Computed values

VSe<sub>5</sub>, two-dimensional (2D) nanosheet | PBEsol | work function 4.55 eV
CdI2-type VBr<sub>2</sub> (space group P-3m1, trigonal), two-dimensional (2D) nanosheet, 1 layer | HISS (remark: not the ground state) | electron affinity 2.11 eV
Mo3Te4 (space group R-3), N substituting for Te (3-fold site), 1 in 16 | PET-OMAD-S (machine-learned potential) | substitution energy 0.91 eV
Sr2AgAuO4 (space group C2/m) | DD-r2SCANH | calculated widest gap near the Fermi level 2.959 eV | calculated gap between filled and empty levels 2.959 eV
Sc4N2Se3 (space group C2/m) | HSE06 | volume 19.0 Å³/atom
LiC<sub>2</sub>HO<sub>2</sub>(010) (space group P-1, triclinic), 14.1 Å film | r2SCAN | ionization potential 6.61 eV
Mg<sub>2</sub>ZrRh(110) (space group P4mm, tetragonal), 4.6 Å film | HSE06 (remark: doubtful) | work function 3.74 eV
orthorhombic MgSiN<sub>2</sub>, Co dopant on a Mg site, 1 in 8 | DD-PBE0 | calculated widest gap near the Fermi level 5.015 eV | calculated gap between filled and empty levels 5.015 eV | net spin moment of the cell 3 μB | largest spin moment on one atom 2.556 μB [measured: undoped MgSiN2 (wurtzite-type superstructure, orthorhombic, Pna21): band gap = 5.6 eV (powder, X-ray absorption and emission spectroscopy)]
Ru<sub>3</sub>Co<sub>3</sub>Rh<sub>2</sub> (space group Pmm2, orthorhombic) | MACE-MPA-0 (machine-learned potential) | shear modulus (Hill average) 128.2 GPa | Young's modulus (Hill average) 328.6 GPa | highest zone-centre vibration of the computed cell 225.8 cm⁻¹ | energy of mixing from Ru3Rh5 and Ru3Co5 in the Pmm2 structure 11.64 meV/atom | Poisson's ratio (Hill average) 0.282 | longitudinal speed of sound in a polycrystal 6.180 km/s
Fe<sub>2</sub>Ni<sub>7</sub> (space group P-31m, trigonal) | WC | density of states within about 0.2 eV of the Fermi level 0.992 states/eV per atom | spin polarisation near the Fermi level -67.28 % | largest spin moment on one atom 2.634 μB
NaIrS<sub>2</sub>(10-10) (space group P-3m1, trigonal), 6.3 Å film | PBEsol (remark: doubtful: the gap is so narrow that the bands may be crossed or inverted) | calculated smallest direct gap 0.059 eV
Ba<sub>3</sub>ScBi<sub>2</sub>O<sub>9</sub> (space group P-3m1, trigonal), neutral Sc on the Ba site (site 2 of 2), 30-atom cell, from the pure elements | optB88-vdW (remark: doubtful: it includes the strain energy of another functional's geometry) | formation energy 1.01 eV
VPt<sub>3</sub> (space group Pm-3m, cubic), Nb dopant on a vanadium site, 1 in 8 | r2SCAN | density of states within about 0.4 eV of the Fermi level 0.792 states/eV per atom | spin polarisation near the Fermi level 61.72 % | net spin moment of the cell 10.3 μB | largest spin moment on one atom 1.771 μB
TaNb<sub>2</sub>CrN<sub>2</sub>(100) (space group P4/nmm, tetragonal), 4.6 Å film | PBEsol | density of states within about 0.2 eV of the Fermi level 0.766 states/eV per atom
Rh<sub>7</sub>Co (space group Fm-3m, cubic), Fe dopant on a Co site, 1 in 4 | PBEsol+DMFT (remark: not the ground state) | largest lasting moment of a d shell in the paramagnet 2.689 μB | largest instantaneous moment of a d shell 2.926 μB
Tl<sub>2</sub>CdGeS<sub>4</sub>(100) (space group I-42m, tetragonal), 11.5 Å film | HSE06 | mean distance to the nearest neighbour 2.509 Å | distance between the film's outermost nuclei 10.20 Å | shortest distance between two atoms 2.211 Å
In<sub>2</sub>Ga<sub>2</sub>Al<sub>3</sub>As<sub>7</sub> (space group Cm, monoclinic), neutral As-site vacancy (site 2 of 7), 56-atom cell | r2SCAN | mean outward shift of the defect site's first shell of neighbours -0.223 Å | largest shift of a host atom 0.403 Å
Y<sub>2</sub>H<sub>2</sub>ClI<sub>3</sub> (space group P3m1, trigonal), neutral Y-site vacancy (site 1 of 2), 32-atom cell | rVV10 (remark: doubtful: the moment doesn't fit the electron count, so bands are partly filled on this k-mesh) | net spin moment of the cell 2.449 μB | largest spin moment on one atom 0.223 μB
orthorhombic Ba<sub>2</sub>SiO<sub>4</sub> (space group Pnma, orthorhombic), Sc dopant on a Ba site (20-fold site), 1 in 8 | BEEF-vdW | net spin moment of the cell 0.999 μB | largest spin moment on one atom 0.530 μB
Mo<sub>2</sub>Se<sub>3</sub>Te (space group P3m1, trigonal), Zr dopant on a Mo site (next to 3 Se and 3 Te), 1 in 8 | LDA (remark: doubtful: the moment doesn't fit the electron count, so bands are partly filled on this k-mesh) | calculated widest gap near the Fermi level 0.372 eV | calculated gap between filled and empty levels 0.000 eV [measured: Mo2Se3Te (alloy, P63/mmc): optical gap = 1.42 eV (1 layer, photoluminescence peak)]
Co<sub>4</sub>PtNi<sub>8</sub>(100) (space group C2/m, monoclinic), 3.9 Å film | HSE12s (remark: doubtful: the cells may be in different spin or electronic states, so their differences needn't come from the stated change) | magnetic moment 1.41 μB/atom
Mn<sub>4</sub>Fe<sub>2</sub>GeSi (space group P-4m2, tetragonal), neutral Si on the Mn site (site 3 of 3), 32-atom cell | PBEsol (remark: doubtful) | density of states within about 0.4 eV of the Fermi level 0.639 states/eV per atom | spin polarisation near the Fermi level 63.49 % | net spin moment of the cell 19.02 μB | largest spin moment on one atom 2.420 μB
TaSi<sub>3</sub>C<sub>4</sub> (space group Amm2, orthorhombic), Nb dopant on a Ta site, 1 in 4 | MS-B86bl (remark: doubtful: it includes the strain energy of another functional's geometry) | substitution energy 0.05 eV
Cs<sub>2</sub>PdTe<sub>2</sub> (space group Pbam, orthorhombic) | HSE06 | shear modulus (Hill average) 5.34 GPa | Young's modulus (Hill average) 14.79 GPa | Poisson's ratio (Hill average) 0.383 | longitudinal speed of sound in a polycrystal 2.289 km/s | transverse speed of sound in a polycrystal 0.995 km/s | elastic Debye temperature 99.01 K
Ag<sub>3</sub>AsS<sub>4</sub> (space group Pmn2<sub>1</sub>, orthorhombic), Cd dopant on an Ag site (site 2 of 2), 1 in 12 | HSE06 | calculated gap between filled and empty levels 0.000 eV
Hf<sub>3</sub>S<sub>5</sub>Te (space group P3m1, trigonal), As dopant on a S site (site 3 of 5), 1 in 20 | r2SCAN (remark: doubtful: it includes the strain energy of another functional's geometry) | substitution energy 2.73 eV
Mg<sub>3</sub>La<sub>4</sub>Sc (space group P4/mmm, tetragonal) | HSE06 | density of states within about 0.2 eV of the Fermi level 0.850 states/eV per atom
CoNiCu<sub>2</sub>(11-20) (space group R-3m, rhombohedral), 3.7 Å film | r2SCAN+SOC | work function 4.45 eV
HfMnInS<sub>3</sub> (space group Cmcm, orthorhombic), neutral S-site vacancy (4-fold site), 36-atom cell | r2SCAN (remark: not the ground state) | density of states within about 0.4 eV of the Fermi level 0.276 states/eV per atom | spin polarisation near the Fermi level -69.20 % | net spin moment of the cell 22.49 μB | largest spin moment on one atom 3.965 μB
MgSiO<sub>3</sub> perovskite, Ta dopant on a Mg site, 1 in 8 | PBEsol | lattice constant a 4.984 Å | lattice constant b 6.961 Å | lattice constant c 4.873 Å | mean distance from the doped site to its 8 nearest neighbours 2.273 Å | change in volume per atom 3.234 %
FeCo4Ni8 (space group C2/m), (100) surface, 11.6 Å film | BEEF-vdW | magnetic moment 1.14 μB/atom
Au<sub>2</sub>In<sub>2</sub>BiSb (space group P-4m2, tetragonal) | vdW-DF3-opt2 (remark: doubtful: it includes the strain energy of another functional's geometry) | formation energy -0.07 eV/atom